PBEsol run on manganese sulfide (MnS) (R-3m, rhombohedral) finished: lattice parameter along the a axis = 3.573 Å, cell length c = 8.654 Å
rev-vdW-DF2 run on MoWSeTe3 (P-3m1, trigonal), chlorine substituting for tellurium (Cl_Te) (site 2 of 3), site fraction 1/18 finished: lattice parameter along the a axis = 3.461 Å, cell length c = 27.61 Å, average nearest-neighbor distance at the 3-coordinate dopant site = 2.498 Å, relative change in mean atomic volume = -1.085 %
r2SCAN run on Ge7Si5 (C2), Ga substituting for Si (next to 2 Ge and 2 Si), 6.67% Ga finished: lattice parameter along the a axis = 12.47 Å, b = 5.564 Å, cell length c = 7.894 Å, average nearest-neighbor distance at the 4-coordinate dopant site = 2.409 Å, relative change in mean atomic volume = 0.392 %
PBE run on Au2Cs2Br3Cl3 (Fmm2, orthorhombic) finished: lattice parameter along the a axis = 11.04 Å, b = 11.69 Å, cell length c = 10.91 Å, mass density = 4.744 g/cm3, average nearest-neighbor distance = 2.708 Å, minimum atomic pair distance r_min = 2.344 Å
PBE run on tetragonal lead titanate (P4mm, tetragonal), with +0.5% equibiaxial strain applied parallel to (001) finished: lattice parameter along the a axis = 3.861 Å, cell length c = 4.723 Å [experimental value: unstrained PbTiO3 (P4mm): a = 3.901, c = 4.15 Å (300 K, synchrotron powder XRD)]
rev-vdW-DF2 run on TiSeTe (P-6m2, hexagonal), phosphorus substituting for tellurium (P_Te), site fraction 1/8 finished: lattice parameter along the a axis = 3.598 Å, cell length c = 13.11 Å, average nearest-neighbor distance at the 3-coordinate dopant site = 2.424 Å, relative change in mean atomic volume = 0.398 %
r2SCAN run on BiSb3Se6, cadmium substituting for antimony (Cd_Sb) (site 1 of 3) in a sheet, site fraction 1/6 finished: lattice parameter along the a axis = 4.037 Å, b = 7.063 Å, geometric thickness (center to center of the outermost atoms) = 6.966 Å, average nearest-neighbor distance at the 6-coordinate dopant site = 2.879 Å, relative change in area per atom = -0.942 %
PBEsol run on ordered Mg0.8Zn0.2O (C2/m, monoclinic), lithium substituting for magnesium (Li_Mg) (site 2 of 2), with 8.33% lithium finished: lattice parameter along the a axis = 9.890 Å, b = 2.978 Å, cell length c = 7.308 Å, average nearest-neighbor distance at the 6-coordinate dopant site = 2.155 Å, relative change in mean atomic volume = -0.678 %
PBE+D3(BJ) run on InGa3Se4 (Cm), Si substituting for Ga (site 3 of 3), 16.7% Si finished: lattice parameter along the a axis = 16.07 Å, b = 3.843 Å, cell length c = 6.660 Å, average nearest-neighbor distance at the 4-coordinate dopant site = 2.450 Å, relative change in mean atomic volume = -0.982 %
PBEsol run on CoMn (P-6m2, hexagonal) finished: lattice parameter along the a axis = 2.435 Å, cell length c = 3.896 Å, mass density = 9.448 g/cm3, average nearest-neighbor distance = 2.403 Å, minimum atomic pair distance r_min = 2.403 Å
PBEsol run on GaInSc2N4 (P4/mmm, tetragonal) finished: lattice parameter along the a axis = 3.167 Å, cell length c = 8.964 Å, mass density = 6.104 g/cm3, average nearest-neighbor distance = 2.148 Å, minimum atomic pair distance r_min = 2.104 Å
r2SCAN run on α-Fe2O3 (R-3c), P substituting for O, 8.33% P finished: lattice parameter along the a axis = 5.091 Å, cell length c = 14.05 Å, average nearest-neighbor distance at the 4-coordinate dopant site = 2.237 Å, relative change in mean atomic volume = 1.393 %
r2SCAN run on ordered InSe0.5S0.5, atomically thin sheet finished: lattice parameter along the a axis = 3.960 Å, geometric thickness (center to center of the outermost atoms) = 5.225 Å
PBEsol run on Ga3P2As (P3m1, trigonal) finished: lattice parameter along the a axis = 3.896 Å, cell length c = 9.546 Å, mass density = 4.580 g/cm3, average nearest-neighbor distance = 2.367 Å, minimum atomic pair distance r_min = 2.352 Å
r2SCAN run on AlNa3P2 (Ibam, orthorhombic), tellurium substituting for phosphorus (Te_P), with 25% tellurium finished: lattice parameter along the a axis = 6.902 Å, b = 13.68 Å, cell length c = 6.209 Å, average nearest-neighbor distance at the 2-coordinate dopant site = 2.837 Å, relative change in mean atomic volume = 10.26 %
PBEsol run on MnFeCo3Ni3 (P4mm), Ir substituting for Co (next to 4 Co, 4 Mn and 4 Ni), 8.33% Ir finished: lattice parameter along the a axis = 3.498 Å, cell length c = 6.990 Å, average nearest-neighbor distance at the 12-coordinate dopant site = 2.514 Å, relative change in mean atomic volume = 1.346 %
PBE run on TiZrHf2O8 (Pm, monoclinic) finished: lattice parameter along the a axis = 6.369 Å, b = 3.971 Å, cell length c = 9.516 Å
PBEsol run on δ′-dititanium nitride finished: lattice parameter along the a axis = 4.106 Å, cell length c = 8.775 Å [experimental value: a = 4.226, c = 8.452 Å (tetragonal ordered, annealed at 800 K)]
r2SCAN run on PtRh2Co3 (P1) finished: lattice parameter along the a axis = 2.677 Å, b = 4.949 Å, cell length c = 6.262 Å, mass density = 12.46 g/cm3, average nearest-neighbor distance = 2.540 Å, Pt–neighbour distance averaged over the 12 closest atoms = 2.639 Å
PBE run on Sn2Si4CGe5 (P1, triclinic), indium substituting for tin (In_Sn) (site 1 of 2), site fraction 1/4 finished: lattice parameter along the a axis = 3.834 Å, b = 6.960 Å, cell length c = 10.61 Å, mean shortest interatomic distance from the doping site = 2.257 Å, relative change in mean atomic volume = -0.372 %
PBE run on ScCdRbN2 (P-4m2, tetragonal), titanium substituting for scandium (Ti_Sc), with 25% titanium finished: lattice parameter along the a axis = 4.024 Å, cell length c = 6.792 Å, average nearest-neighbor distance at the 4-coordinate dopant site = 2.050 Å, relative change in mean atomic volume = 0.733 %
PBE run on AlFe2BiO6 (R3, rhombohedral), titanium substituting for iron (Ti_Fe) (site 1 of 2), site fraction 1/8 finished: lattice parameter along the a axis = 5.260 Å, cell length c = 14.20 Å, average nearest-neighbor distance at the 6-coordinate dopant site = 1.999 Å, relative change in mean atomic volume = 0.616 %
PBEsol run on PdAu, (11-20) film, about 7 Å thick ({110} on the underlying cubic axes) finished: lattice parameter along the a axis = 4.851 Å, b = 4.885 Å, average nearest-neighbor distance = 2.726 Å, geometric thickness (center to center of the outermost atoms) = 5.572 Å
r2SCAN run on SnGe4C (P3m1, trigonal) finished: lattice parameter along the a axis = 3.883 Å, cell length c = 9.700 Å
PBEsol run on tetragonal diiron boride finished: lattice parameter along the a axis = 5.008 Å, cell length c = 4.179 Å, mass density = 7.763 g/cm3, average nearest-neighbor distance = 2.124 Å, minimum atomic pair distance r_min = 2.089 Å [experimental value: a = 5.109, c = 4.249 Å (tetragonal I4/mcm, 0 K), density 7.3 g/cm³ (tetragonal)]
r2SCAN run on GaScY6N8 (C2/m, monoclinic), oxygen substituting for nitrogen (O_N) (site 3 of 4), with 6.25% oxygen finished: lattice parameter along the a axis = 22.09 Å, b = 3.375 Å, cell length c = 5.911 Å, average nearest-neighbor distance at the 6-coordinate dopant site = 2.464 Å, relative change in mean atomic volume = 0.604 %
PBE run on C15 Ir2Sc finished: lattice parameter along the a axis = 7.406 Å [experimental value: a = 7.348 Å (diffraction)]
PBEsol run on AlAuO2 (R-3m, rhombohedral) finished: lattice parameter along the a axis = 2.898 Å, cell length c = 18.26 Å
PBE+D3(BJ) run on ZrSn2S3Se3 (P3m1) finished: lattice parameter along the a axis = 3.716 Å, cell length c = 17.64 Å, mass density = 5.211 g/cm3, average nearest-neighbor distance = 2.634 Å, Zr–neighbour distance averaged over the 6 closest atoms = 2.679 Å
PBE+D3(BJ) run on AsNbS4 (Cm, monoclinic) finished: lattice parameter along the a axis = 11.96 Å, b = 3.378 Å, cell length c = 6.041 Å, mass density = 4.096 g/cm3, average nearest-neighbor distance = 2.389 Å, conventional-cell β = 100.4 deg
PBE run on SnGe2SeTe2 (P3m1), Cl substituting for Se, 1 in 4 finished: lattice parameter along the a axis = 4.251 Å, cell length c = 11.00 Å, average nearest-neighbor distance at the 6-coordinate dopant site = 3.110 Å, relative change in mean atomic volume = 0.919 %
PBEsol run on HfC (I4/mmm), P substituting for C, under +1% of biaxial strain in the (001) plane, 12.5% P finished: lattice parameter along the a axis = 3.289 Å, cell length c = 4.703 Å, average nearest-neighbor distance at the 6-coordinate dopant site = 2.423 Å, relative change in mean atomic volume = 2.384 %